First-principles data

crystal & space group & functional & volume per atom [A^3/atom] & experiment \\
\hline
CsCl-type VMn & - & r²SCAN & 13.2 & volume 12.19 Å³/atom (diffraction) \\
HgGaTe2Cl & Cm & r2SCAN+rVV10 & 32.5 & - \\
SrZr2NbN5 & Cmc21, #36 & r²SCAN & 13.2 & - \\
SrTaVO6 & P21/c & r²SCAN & 14.2 & - \\